ZnSc₂La (P4/mmm) by SevenNet-l3i5 (machine-learned potential) → volume 24.7 Å³ per atom
ordered Al₀.₅In₀.₅P₀.₂₅As₀.₂₅Sb₀.₅ (Fmm2) by r2SCAN+D3(BJ) → volume 27.6 Å³ per atom
Ni₉PtMn₂ (P3̄m1) by HSE06 → volume 12.2 Å³ per atom
PtRh4Ti5 (P4/mmm) by HSE06 → volume 14.8 Å³ per atom
Sn₄NiPd (P4/mmm), under an applied pressure of 4 GPa by PET-OMat-S (machine-learned potential) → volume 21.1 Å³ per atom
scheelite-type CaMoO4 (I41/a) by LDA → volume 12.1 Å³ per atom; vs observed: volume 12.98 Å³/atom (diffraction)
MgZn3Te4 (R3m) by PBEsol → volume 29.2 Å³ per atom
Ag₄Zr (I4/m) by PET-OMat-S (machine-learned potential) → volume 18.4 Å³ per atom
ordered K₂S₀.₅Se₀.₅ (P4/mmm) by mBEEF → volume 36.2 Å³ per atom
Rh₂Nb (Cmmm) by r2SCAN → volume 14.9 Å³ per atom
ordered Mg₀.₇₅Cd₀.₂₅S (P4̄3m) by r2SCAN → volume 23.3 Å³ per atom
Zn₃Cu (I4/mmm) by optB86b-vdW → volume 13.4 Å³ per atom
LaAuSb2 (P4/nmm) by BEEF-vdW → volume 27.0 Å³ per atom; vs observed: volume 25.66 Å³/atom (diffraction)
Mn₃VNb₂ (P4/mmm), biaxially strained by +1% in the (110) plane by MACE-MPA-0 (machine-learned potential) → volume 13.8 Å³ per atom
YMg₂N (R3̄m) by HSE06 → volume 19.3 Å³ per atom
Ti6PdCd (Pm-3) by HSE06 → volume 16.7 Å³ per atom